DFT results

We ran r²SCAN+rVV10 on Ge2Se3 (R-3m, rhombohedral) and found that its reflectance at a wavelength of 450 nm is 41 %, its reflectance at a wavelength of 550 nm is 40 %, its reflectance at a wavelength of 633 nm is 37 % and its reflectance at a wavelength of 650 nm is 36 %. When Sr3Au2Zn2Sb4 (P-3m1, trigonal) is calculated with HSE, the calculated electronic band gap E_g with SOC included is 0.00 eV. When Zr3BTe (Cmcm, orthorhombic) is calculated with r²SCAN, the elastic stiffness C44 is 64.0 GPa, the elastic stiffness C55 is 89.1 GPa and the elastic stiffness C66 is 105 GPa. We ran r²SCAN+rVV10 on C5H8NO8PSr2 (P-1) and found that its bulk modulus is 30 GPa. We ran r²SCAN+rVV10 shifted to the HSE06 gap on K2MnSe2S (P-1, triclinic) and found that its calculated absorption onset energy minus bandgap is 0.06 eV, its energy at which direct absorption first reaches 10 per micrometre is 1.05 eV, its direct contribution to the absorption coefficient at 589 nm is 18 per μm and its photovoltaic efficiency limit of a 0.5 μm film from direct optical transitions is 28.6 %. We ran r²SCAN+rVV10 on Sb-121 Mossbauer data on Fr4CuSb2Cl12 (C2/m, monoclinic) and found that its δ_IS (Sb, rel. to InSb) is -7.91 mm/s, its Sb quadrupole interaction eQV_zz is 3.15 mm/s, its V_zz(Sb) is -7.19 ×10²¹ V/m² and its Sb-site field-gradient asymmetry parameter is 0.38. We ran r²SCAN on EuNiPH (P4/nmm, tetragonal) and found that its magnetic moment per atom is 0.00 μ_B/atom. When BaCuAs2O7 (P21/c) is calculated with r²SCAN shifted to the HSE06 gap, the refractive index n (λ → ∞) is 1.73, the electronic part of the relative permittivity (ε_el) is 3.00, the refractive index at 589 nm is 1.75, the birefringence in the long-wavelength limit is 0.038, the refractive-index anisotropy at 589 nm is 0.044 and the Abbe value is 47. When Ba9Pb3N2 (P-3m1, trigonal) is calculated with r²SCAN, the d_NN(Ba–N) is 2.54 angstrom and the d_NN(Ba–Pb) is 3.93 angstrom. When MnRhSbO6 (P-31c) is calculated with r²SCAN, the T_Curie is 366 K, the T_MF is 424 K, the θ_CW is 424 K and the width of the magnon spectrum is 106 meV. When Ca3C3Se (P3m1, trigonal) is calculated with r²SCAN, the electron density-of-states effective mass is 3.6 mₑ, the effective conduction band density of states (300 K) is 1.7e+20 per cm³, the CB1–CB2 separation is 0.56 eV, the effective mass of holes is 4.0 mₑ, the hole density-of-states effective mass is 5.9 mₑ and the VB effective density of states at 300 K is 3.6e+20 per cm³. We ran r²SCAN on AgBiZnO4 (Imma, orthorhombic) and found that its interband imaginary permittivity ε″ at 0.5 eV is 5.0, its interband imaginary permittivity ε″ at 0.75 eV is 4.4, its interband imaginary permittivity ε″ at 1 eV is 4.2, its interband imaginary permittivity ε″ at 1.25 eV is 3.9, its interband imaginary permittivity ε″ at 1.5 eV is 3.4 and its interband imaginary permittivity ε″ at 2 eV is 3.3. When Ba8InGa2 (C2/m) is calculated with r²SCAN, the d_NN(Ba–Ga) is 3.32 angstrom and the d_NN(Ba–In) is 3.65 angstrom. We ran r²SCAN+rVV10 on AgBiSe2 (I41/amd, tetragonal) and found that its ⟨q_Bader⟩(Ag) is 0.39 e, its ⟨q_Bader⟩(Bi) is 1.13 e and its ⟨q_Bader⟩(Se) is -0.76 e. When Zn2Ga (Cmcm, orthorhombic) is calculated with r²SCAN, the hyperbolic window width is 0.00 eV and the ⟨ε_2^inter⟩ (800–2500 nm) is 58. When Rb2MgU2S6 (C2/m) is calculated with r²SCAN+rVV10, the electronic density of states N(E_F) with SO coupling is 0.22 per eV per atom. When YScRh2 (P4/mmm, tetragonal) is calculated with r²SCAN, the ⟨q_Bader⟩(Y) is 1.59 e, the ⟨q_Bader⟩(Sc) is 1.58 e and the ⟨q_Bader⟩(Rh) is -1.59 e. We ran r²SCAN on Ti3NbGa2 (P4/mmm, tetragonal) and found that its E_f is -0.36 eV atom⁻¹. We ran r²SCAN on LaAu4Cd2 (I4/mmm, tetragonal) and found that its hyperbolic window width is 0.00 eV and its ⟨ε_2^inter⟩ (800–2500 nm) is 32. We ran r²SCAN on ZrTiPd (Amm2, orthorhombic) and found that its n(Zr 4d) per atom summed over filled states is 3.0, its band center ε_4d − E_F of occupied Zr states is -1.49 eV, its n(Ti 3d) per atom summed over filled states is 2.9, its band center ε_3d − E_F of occupied Ti states is -1.33 eV, its n(Pd 4d) per atom summed over filled states is 9.2 and its band center ε_4d − E_F of occupied Pd states is -3.84 eV. When Tl2CdUBr8 (P2/m) is calculated with r²SCAN+U, the effective mass of electrons is 11.00 mₑ. When YMgB14 (Imma) is calculated with r²SCAN, the 400–700 nm absorption cross section per volume of a sphere in water in the small-particle limit is 5.4 μm²/μm³ and the 700–1350 nm absorption cross section per volume of a sphere in water in the small-particle limit is 9.0 μm²/μm³. When Ru-99 Mossbauer data on C11H12ClF3N2O2RuS (P-1, triclinic) is calculated with r²SCAN+rVV10, the chemical isomer shift of Ru relative to ruthenium metal is -0.57 mm/s, the Ru quadrupole interaction eQV_zz is 0.70 mm/s, the V_zz(Ru) is 9.04 ×10²¹ V/m² and the Ru-site field-gradient asymmetry parameter is 0.15. When MnCr2GeS6 (R3, rhombohedral) is calculated with r²SCAN shifted to the HSE06 gap, the refractive index n (λ → ∞) is 3.29, the electronic part of the relative permittivity (ε_el) is 10.8, the refractive index at 589 nm is 3.24, the birefringence in the long-wavelength limit is 0.057, the refractive-index anisotropy at 589 nm is 0.211 and the energy at which direct absorption first reaches 1 per micrometre is 1.63 eV. When Bi4Te3S3 (R3m) is calculated with GW (G0W0@r²SCAN), the calculated minimum direct energy gap is 0.77 eV, the renormalisation factor Z at the valence-band maximum is 0.76 and the quasiparticle renormalization factor Z at the CBM is 0.78. Experimentally, Bi2Te1.5S1.5 (alloy, R-3m) has a band gap of 0.2 eV (ARPES at 10-80 K). When rhombohedral LaNiO3 is calculated with r²SCAN+U, the avg. Bader vol. (La) is 17.0 Å^3, the avg. Bader vol. (Ni) is 7.2 Å^3 and the avg. Bader vol. (O) is 10.9 Å^3. We ran r²SCAN on CrRh5 (Cmmm) and found that its magnetic moment per atom is 0.16 μ_B/atom. When GeAsP (P21, monoclinic) is calculated with r²SCAN+rVV10 shifted to the HSE06 gap, the n(589 nm) at 41° from the a axis is 4.18, the n(589 nm) at 41° from c is 4.31 and the index of refraction for b-polarized light (589 nm) is 4.30. We ran r²SCAN on BiAuO2 (P63/mmc, hexagonal) and found that its E_f is -0.73 eV atom⁻¹. When LuGaF6 (Fm-3m, cubic) is calculated with HSE, the calculated minimum direct energy gap is 8.88 eV, the calculated electronic band gap E_g with SOC included is 8.79 eV and the calculated minimum direct band gap with spin-orbit coupling is 8.87 eV. When SiSe (C2) is calculated with r²SCAN+rVV10, the elastic stiffness C11 is 70.2 GPa, the elastic stiffness C12 is 23.0 GPa, the elastic stiffness C13 is 19.3 GPa, the elastic stiffness C22 is 94.8 GPa, the elastic stiffness C23 is 3.8 GPa and the elastic stiffness C33 is 21.7 GPa. When Rb5OIBr2 (Immm, orthorhombic) is calculated with r²SCAN+rVV10, the B/G ratio is 2.07, the longitudinal elastic wave velocity (v_l) is 2.67 km s⁻¹, the transverse speed of sound is 1.45 km s⁻¹, the Debye-averaged speed of sound is 1.62 km s⁻¹, the θ_Debye is 143 K and the minimum lattice thermal conductivity κ_min is 0.27 W/(m K).